Calculated properties

Within MACE-MPA-0 (machine-learned potential), TaMo2 (Fmmm, #69) ((001) in-plane biaxial strain of +0.75%) is found to have an elastic strain energy of 2.398 meV per atom and an average in-plane stress (σxx + σyy)/2 (tensile > 0) of 3.055 GPa.
Within PBE, zinc metasilicate ilmenite (ε_[1-100] = +1.5%, uniaxial) is found to have an elastic strain energy of 1.853 meV per atom and a uniaxial tensile stress (negative in compression) of 4.214 GPa.
Within PBEsol, PbCdTe2O6 (Pm, #6) is found to have a me* of 1.47 m0.
Within GW (G0W0@PBEsol), LaAlO3 (P3m1) is found to have a theoretical band gap Eg of 3.81 eV. Experiment gives LaAlO3 (amorphous) a band gap of 5.6 eV.
InGa2N3 (P3m1) (-2% biaxial strain in the (0001) plane) was studied in PET-OMat-S (machine-learned potential), where its volume equals 12.8 Å³/atom.
Within PW91, YScAl2N4 (Pmm2, #25) ((001) in-plane biaxial strain of -3%) (remark: doubtful) is found to have a me* of 0.34 m0.
Within PBE, L10 PtPd ((001) in-plane biaxial strain of +1.5%) is found to have a lowest ω_opt(Γ) (< 0 if imaginary) of 144.0 cm-1.
Within PBE+D3(BJ), W3S5Se (Cm, #8) ((001) biaxial strain, ε∥ = +3%, ε⊥ = 0) is found to have a lowest ω_opt(Γ) (< 0 if imaginary) of 122.2 cm-1.
Within HSE06@PBE, NaLiTa2O6 (Amm2, #38) is found to have a theoretical band gap Eg of 4.35 eV.
Cd2SSe (R3m, #160) was studied in PET-OMat-S (machine-learned potential), where its E_form equals -0.63 eV per atom.
Within PBE, Al3V3As8 (R3, #146) is found to have a D(E) averaged from about 0.4 eV below to about 0.4 eV above EF of 0.474 states/eV per atom, a degree of spin polarisation around EF of 82.44 % and a max. atomic spin moment ms of 2.586 Bohr magnetons.
Within PBE0@PBE, high quartz (silicon(IV) oxide) ((11-20) in-plane biaxial strain of -1.2%) is found to have a theoretical band gap Eg of 8.27 eV. As measured, unstrained SiO2 (quartz, P3121) has a band gap of 9.0 eV (approximate).
Zn4S3O (P3m1, #156) ((0001) biaxial strain, ε∥ = +2%, ε⊥ = 0) was studied in PBE+D3(BJ), where its theoretical band gap Eg equals 1.01 eV.
KBaZrNbO6 (F-43m, #216) was studied in r²SCAN, where its theoretical band gap Eg equals 2.81 eV.
PbVN2 (R-3m, #166) (at 12 GPa) was studied in RPBE, where its D(E) averaged from about 0.2 eV below to about 0.2 eV above EF equals 0.376 states/eV per atom and its average electron speed at the Fermi level equals 4.165 10⁵ m/s.
InGaPAs (Pmm2) (+1.5% biaxial strain in the (001) plane) was studied in PBE, where its distance from In to its farthest first-shell neighbor equals 2.644 Å and its strain component in the direction normal to (001) equals -1.405 %.
Within LAK, InAl3As3Sb (Ima2, #46) is found to have a volume of 26.7 Å³/atom.
Ge5Si3 (Cm, #8) ((001) in-plane biaxial strain of +3%) was studied in PET-MAD-S 1.6 (machine-learned potential), where its elastic strain energy equals 17.55 meV per atom and its average in-plane stress (σxx + σyy)/2 (tensile > 0) equals 4.104 GPa.
Within r²SCAN, LaAuSn (P63mc, #186) is found to have a volume of 26.3 Å³/atom.
Within r²SCAN+rVV10, Ni4AlSi (P-6m2) (remark: doubtful: it includes the strain energy of another functional's geometry) is found to have an E_form of -0.48 eV per atom.
BaSrTi2O6 (Amm2) (+1.2% shear strain between [010] and [001]) was studied in MACE-MPA-0 (machine-learned potential), where its elastic strain energy equals 0.125 meV per atom and its shear stress equals 0.267 GPa.
Cu2FeSn (Amm2, #38) was studied in PBE, where its volume equals 14.4 Å³/atom.
Within PBEsol, Pt10Zn3Sn3 (Amm2) (+2.4% biaxial strain in the (100) plane) is found to have a volume of 15.9 Å³/atom.
Within r²SCAN, Zn4Se3Te (P3m1, #156) is found to have a volumetric mass density of 5.374 g/cc, a mean NN distance of 2.475 Å, an a-axis lattice constant of 4.082 Å, a unit-cell parameter c of 13.41 Å and an avg. NN distance at the Zn site (4 neighbors) of 2.506 Å.
Within r²SCAN, Cs2TiWCl6 (P-3m1, #164) is found to have a D(E) averaged from about 0.2 eV below to about 0.2 eV above EF of 0.253 states/eV per atom.
Within GW (G0W0@PBE), Ga2AlSb3 (I-4m2, #119) is found to have a theoretical band gap Eg of 0.77 eV.
Within LDA, HfTiO4 (Cmmm) is found to have an energy relative to the Pc phase of 62.63 meV per atom.
Within LDA, MgI2O6 (P21, #4) (applied [010]–[001] shear of +4.5%) (remark: doubtful) is found to have an orientationally averaged effective hole mass (harmonic average) of 2.236 m0.
magnesium aluminium oxide spinel ((001) in-plane biaxial strain of -1.5%) was studied in PET-OMat-S (machine-learned potential), where its volume equals 9.6 Å³/atom. In the lab, unstrained MgAl2O4 (Fd-3m) shows a volume of 9.45 Å³/atom (diffraction).
Within WC, SrCaTi2O6 (Imm2, #44) is found to have a theoretical band gap Eg of 2.18 eV.
MnFePd3Ni3 (Amm2, #38) (ε_[010] = +1.5%, uniaxial) was studied in PBEsol, where its D(E) averaged from about 0.2 eV below to about 0.2 eV above EF equals 0.713 states/eV per atom, its degree of spin polarisation around EF equals -50.75 % and its max. atomic spin moment ms equals 3.786 Bohr magnetons.
MoN (molybdenum mononitride) (P63/mmc, #194) ((10-10) in-plane biaxial strain of -0.8%) was studied in LDA, where its D(E) averaged from about 0.2 eV below to about 0.2 eV above EF equals 0.392 states/eV per atom.